PtNO$_2$F$_6$ in Cmmm was studied in r2SCAN+D3(BJ), where its average DOS within approximately ±0.2 eV of the Fermi level equals 0.548 states/eV per atom, its spin polarisation of the electronic states near the Fermi level equals -94.28 % and its maximum local spin moment equals 0.478 μ_B.
Within rVV10, C$_4$N$_5$S$_3$ in P$\bar{1}$ is found to have a volume of 14 Å3/atom. Experiment gives it a volume of 13.91 Å³/atom (293 K, diffraction).